Computed values

When AgLiGeO2 (space group P1) is calculated with r²SCAN, the cell volume per atom is 11.3 A^3/atom.

When Co8(AsPO7)(P2O7)3 (space group P1) is calculated with r2SCAN+U, the cell volume per atom is 11.2 A^3/atom.

We ran r2SCAN+U+rVV10 on MoRuScMgBa4O12 (space group Pmmn) and found that its cell volume per atom is 13.3 A^3/atom.

When Ge2SeS (space group Pm) is calculated with r2SCAN+rVV10, the cell volume per atom is 22.4 A^3/atom.

We ran r2SCAN+rVV10 on RuIrTaSe6 (space group Pmn21) and found that its cell volume per atom is 21.4 A^3/atom.

When GeSi2Te5 (space group P-3m1) is calculated with r2SCAN+rVV10, the cell volume per atom is 29.2 A^3/atom.

We ran r²SCAN on ZnHgI2 (space group I-4m2) and found that its cell volume per atom is 38.0 A^3/atom.

We ran r2SCAN+rVV10 on Mn7V8LiK16H48 (space group P-3m1) and found that its cell volume per atom is 12.7 A^3/atom.

We ran r²SCAN on calcium pyroantimonate (Ca2Sb2O7) (space group Fd-3m) and found that its cell volume per atom is 12.6 A^3/atom. As measured, it has a volume of 12.27 Å³/atom (diffraction).

We ran r2SCAN+rVV10 on Ge2Se3 (space group C2) and found that its cell volume per atom is 27.9 A^3/atom.

When potassium ferrite (KFeO2) (space group R3) is calculated with HSE, the cell volume per atom is 18.5 A^3/atom. Experimentally, KFeO2 (Pbca) has a volume of 15.55 Å³/atom (diffraction).

We ran r²SCAN on NaZnSiO3(OH) (space group P212121) and found that its cell volume per atom is 11.5 A^3/atom.

When K2NiF4-type strontium orthostannate (space group I4/mmm) is calculated with r²SCAN, the cell volume per atom is 14.8 A^3/atom.

We ran r²SCAN on GaThSi (space group Imma) and found that its cell volume per atom is 21.4 A^3/atom.

When Ge2V3S6 (space group R-3) is calculated with r²SCAN, the cell volume per atom is 18.7 A^3/atom.

When Sn3CuAs5 (space group P63/mmc) is calculated with r2SCAN+rVV10, the cell volume per atom is 25.2 A^3/atom.

When Li3B4H15 (space group Cmmm) is calculated with r²SCAN, the cell volume per atom is 8.9 A^3/atom.

We ran r²SCAN on RhCoGe (space group Pnma) (spin-unpolarized) and found that its cell volume per atom is 12.6 A^3/atom.

We ran r²SCAN on AgNaF2 (space group P63/mmc) and found that its cell volume per atom is 13.2 A^3/atom.

When CoS (space group P4/nmm) is calculated with r2SCAN+rVV10, the cell volume per atom is 15.7 A^3/atom. In experiments on CoS (P63/mmc), the volume is 12.66 Å³/atom (diffraction).

We ran r2SCAN+U on WBiO4 (space group P21) and found that its cell volume per atom is 13.8 A^3/atom.

We ran r2SCAN+U on FeCsO2 (space group Pna21) and found that its cell volume per atom is 19.9 A^3/atom.

When Ba2Au2Ge15 (space group I-4) is calculated with r²SCAN, the cell volume per atom is 25.4 A^3/atom.

When Ni4Ti2P3 (space group Pm) is calculated with r2SCAN+rVV10, the cell volume per atom is 11.9 A^3/atom.